According to SevenNet-0 (machine-learned potential), Hg2AuAg3O8 (space group P-1, No. 2) (+2% uniaxial strain along [100]) has an atomic volume of 14 Å3/atom. At the r2SCAN meta-GGA level, Au5Cr3 (space group Cmmm, No. 65) (+3% biaxial strain in the (001) plane, other dimensions held) (remark: not the ground state) shows an electronic density of states near the Fermi level (within about 0.2 eV) of 0.442 states/eV per atom, a near-EF spin polarization of 28.26 % and a largest local magnetic moment (spin contribution) of 3.983 μB. At the HSE06 hybrid DFT level, BiSc2Sb (space group P3m1, No. 156) (P3m1 order with 25% unlike pairs) shows an electronic density of states near the Fermi level (within about 0.4 eV) of 0.150 states/eV per atom. According to HSE06 hybrid DFT, CaGe2S3 (space group I4/mmm) (on the lattice of CaSn2S3) has an effective mass of electrons of 0.22 m0. According to r2SCAN meta-GGA, Ta5C3P2 (space group R-3m, No. 166) (+3% uniaxial strain along [0001]) has an electronic density of states near the Fermi level (within about 0.2 eV) of 0.253 states/eV per atom, an E_strain of 11.49 meV/atom and an applied uniaxial stress (σ > 0 for tension) of 9.658 GPa. At the BEEF-vdW level, Fe4WV (space group F-43m, No. 216) (remark: doubtful) shows a total magnetic moment per atom of 0.8 Bohr magnetons per atom. At the HSE06 hybrid DFT level, SnCuPd2 (space group P4/mmm, No. 123) shows an electronic density of states near the Fermi level (within about 0.2 eV) of 0.419 states/eV per atom. According to optB86b-vdW, Ru3ZrN4 (space group Cmmm, No. 65) (at 3 GPa) has a calculated energy gap of 0.0 eV. At the r2SCAN meta-GGA level, InCu2Gd2 (space group P4/mbm, No. 127) shows an electronic density of states near the Fermi level (within about 0.2 eV) of 0.522 states/eV per atom, a Hill shear modulus of 36.31 GPa, a Young's modulus (Voigt–Reuss–Hill average) of 93.73 GPa, a c11 of 113.3 GPa, a c12 of 52.07 GPa and a c13 of 61.01 GPa. According to HSE06 hybrid DFT, InTi4N2S (space group P-6m2, No. 187) (-1.2% biaxial strain in the (11-20) plane) has a calculated energy gap of 0.0 eV. At the BEEF-vdW level, Al2Co5V (space group R-3m, No. 166) (remark: doubtful: the run may have ended in a false, metastable or unconverged electronic or spin state) shows an electronic density of states near the Fermi level (within about 0.2 eV) of 1.525 states/eV per atom, a near-EF spin polarization of 27.28 % and a largest local magnetic moment (spin contribution) of 0.990 μB. According to MACE-MPA-0 (machine-learned potential), GaIn3O (space group Pm-3m, No. 221) has an enthalpy of formation of -0.3 eV/atom. According to DFT-LDA, ordered Zn0.5Hg0.5Se0.5Te0.5 (space group P3m1, No. 156) has an atomic volume of 27 Å3/atom. According to HSE06+D3, C7BrF4N (space group Pna2_1, No. 33) (at 2 GPa) has a lattice parameter along the a axis of 13.78 angstrom, a lattice constant b of 8.065 angstrom, a cell parameter along the c axis of 5.985 angstrom, a mass density of 2.536 g/cm^3, an avg. NN distance rNN of 1.350 angstrom and a d_min(Br–first shell) of 1.849 angstrom. In the lab, C7BrF4N (Pna21) shows a = 14.674, b = 8.28, c = 6.137 Å (180 K, X-ray diffraction, on the paper's own axes). According to mBEEF, AlLa2 (space group Pnma, No. 62) (on the lattice of La2Pt) has an electronic density of states near the Fermi level (within about 0.4 eV) of 0.880 states/eV per atom. At the mBEEF level, TaGaSrS5 (space group C2/c, No. 15) shows an enthalpy of formation of -1.2 eV/atom. At the r2SCAN+D3(BJ) level, ordered ZrS0.5Se1.5 (space group Cm, No. 8) shows an atomic volume of 20 Å3/atom. At the r2SCAN meta-GGA level, ordered MgS0.25Se0.5Te0.25 (space group I-42m, No. 121) shows a hole effective mass (harmonic mean over directions) of 0.772 m0. At the DFT (PBEsol) level, FeIr2Al3 (space group P4/mmm) shows a lowest optical phonon frequency at Γ (imaginary shown as negative) of 100.1 cm-1. At the DFT (PBEsol) level, Cs4RbAuO2Se (space group P4/mmm) shows a bulk modulus K of 22 GPa. At the SCAN level, Ni2CdBr6 (space group P-31m, No. 162) (remark: doubtful) shows a hole effective mass (harmonic mean over directions) of 0.925 m0. According to DFT (PBEsol), La2IrIn8 (space group P4/mmm) has an enthalpy of formation of -0.5 eV/atom. According to GLLB-SC, 3C-SiC (-1% biaxial strain in the (111) plane) has a calculated Eg^dir of 5.526 eV. When unstrained SiC (3C, F-43m) is measured, the smallest direct gap is 6.0 eV (298 K). According to DFT-LDA, Al3MnY3SiGe (space group P-6, No. 174) (spins ferromagnetic) has a total magnetic moment per atom of 0.2 Bohr magnetons per atom.